Crystal	Space group	Theory	Remark	Result	observed
dimanganese arsenide (Mn2As)	No. 216	r2SCAN	-	maximum local magnetic moment 3.79 μB; net magnetization 0.24 T; magnitude of the spin polarization at the Fermi level 98 %	Mn2As (tetragonal, P4/nmm): ordered moment = 3.5 μB (for Mn, 290 K, Mn II site)
Zr7LaSr16O32	No. 2	r²SCAN0	the magnetic order is undecided	maximum local magnetic moment 0.46 μB; net magnetization 0.01 T	-
Ni7Ga16CrS32	C2/m	r²SCAN+rVV10	the magnetic order is undecided	maximum local magnetic moment 3.14 μB; net magnetization 0.00 T; energy gain of the FM state over the most stable alternative spin configuration -23 meV per magnetic atom	-
In4CdAs4Te	No. 164	r²SCAN+rVV10	the magnetic order is undecided	maximum local magnetic moment 0.11 μB; net magnetization 0.01 T; magnitude of the spin polarization at the Fermi level 63 %	-
La23RuO48	No. 6	r2SCAN	the magnetic order is undecided	maximum local magnetic moment 1.69 μB; net magnetization 0.03 T; energy gain of the FM state over the most stable alternative spin configuration 0.0 meV per magnetic atom	-
Co3LiO6	No. 12	r2SCAN	-	maximum local magnetic moment 0.78 μB; net magnetization 0.00 T; energy gain of the FM state over the most stable alternative spin configuration -8 meV per magnetic atom	-
Bi5GdGe6Te15	No. 157	r²SCAN+rVV10	the magnetic order is undecided	maximum local magnetic moment 7.04 μB; net magnetization 0.10 T; energy gain of the FM state over the most stable alternative spin configuration 0.0 meV per magnetic atom	-
Ti10O9	C2/m	r2SCAN	the magnetic order is undecided	maximum local magnetic moment 0.22 μB; net magnetization 0.05 T; magnitude of the spin polarization at the Fermi level 0.00 %; energy gain of the FM state over the most stable alternative spin configuration 2 meV per magnetic atom	-
GaPdLa2	No. 51	r2SCAN	-	maximum local magnetic moment 0.06 μB; net magnetization 0.03 T; magnitude of the spin polarization at the Fermi level 1 %	-
V2SiO4	Imma	r2SCAN	-	maximum local magnetic moment 2.11 μB; net magnetization 0.00 T; energy gain of the FM state over the most stable alternative spin configuration -347 meV per magnetic atom	-
Nb20ScGdLi2O32	No. 1	r2SCAN	the magnetic order is undecided	maximum local magnetic moment 6.86 μB; net magnetization 0.11 T; energy gain of the FM state over the most stable alternative spin configuration 0.0 meV per magnetic atom	-
vanadium tetrafluoride (VF4)	No. 15	r²SCAN+U+rVV10	-	maximum local magnetic moment 0.75 μB; net magnetization 0.00 T; energy gain of the FM state over the most stable alternative spin configuration -10 meV per magnetic atom	-
Ga2Zn3IrNi6	No. 164	r2SCAN	the magnetic order is undecided	maximum local magnetic moment 0.45 μB; net magnetization 0.18 T; magnitude of the spin polarization at the Fermi level 44 %; energy gain of the FM state over the most stable alternative spin configuration 0.0 meV per magnetic atom	-
CrFe3Li4O8	No. 51	r²SCAN+U	-	maximum local magnetic moment 4.00 μB; net magnetization 0.97 T; energy gain of the FM state over the most stable alternative spin configuration -25 meV per magnetic atom	-
vanadium disulfide (VS2)	No. 146	r²SCAN+rVV10	the magnetic order is undecided	maximum local magnetic moment 1.00 μB; net magnetization 0.05 T; magnitude of the spin polarization at the Fermi level 77 %; energy gain of the FM state over the most stable alternative spin configuration -1 meV per magnetic atom	-
Mn11CrP23N	No. 1	r2SCAN	the magnetic order is undecided	maximum local magnetic moment 2.70 μB; net magnetization 0.01 T; magnitude of the spin polarization at the Fermi level 13 %; energy gain of the FM state over the most stable alternative spin configuration -105 meV per magnetic atom	-
Au12Cu7Pd12Ir	No. 221	r2SCAN	-	maximum local magnetic moment 0.52 μB; net magnetization 0.00 T; magnitude of the spin polarization at the Fermi level 0.00 %; energy gain of the FM state over the most stable alternative spin configuration -5.6 meV per magnetic atom	-
Fe2Sc	No. 227	PBEsol	-	maximum local magnetic moment 1.55 μB; net magnetization 0.73 T; magnitude of the spin polarization at the Fermi level 18 %; energy gain of the FM state over the most stable alternative spin configuration 87 meV per magnetic atom	Fe2Sc (P63/mmc): saturation moment per atom = 0.7733 μB (powder, 4 K, magnetometry)
La2BC	No. 12	r2SCAN	the magnetic order is undecided	maximum local magnetic moment 0.03 μB; net magnetization 0.02 T; magnitude of the spin polarization at the Fermi level 0.00 %	-
WCuGdKO6	No. 4	r2SCAN	-	maximum local magnetic moment 6.84 μB; net magnetization 0.00 T; energy gain of the FM state over the most stable alternative spin configuration -7 meV per magnetic atom	-
MoY6Sb2	No. 189	r2SCAN	-	maximum local magnetic moment 0.70 μB; net magnetization 0.04 T; magnitude of the spin polarization at the Fermi level 18 %; energy gain of the FM state over the most stable alternative spin configuration 9 meV per magnetic atom	-
CoY3Si4	No. 190	r2SCAN	the magnetic order is undecided	maximum local magnetic moment 0.23 μB; net magnetization 0.02 T; magnitude of the spin polarization at the Fermi level 8 %; energy gain of the FM state over the most stable alternative spin configuration 0.0 meV per magnetic atom	-
Sc6N	No. 162	r2SCAN	-	maximum local magnetic moment 0.25 μB; net magnetization 0.00 T; magnitude of the spin polarization at the Fermi level 0.00 %; energy gain of the FM state over the most stable alternative spin configuration -5.8 meV per magnetic atom	-
Hg2NiO	No. 160	r2SCAN	the magnetic order is undecided	maximum local magnetic moment 1.42 μB; net magnetization 0.31 T; magnitude of the spin polarization at the Fermi level 1 %	-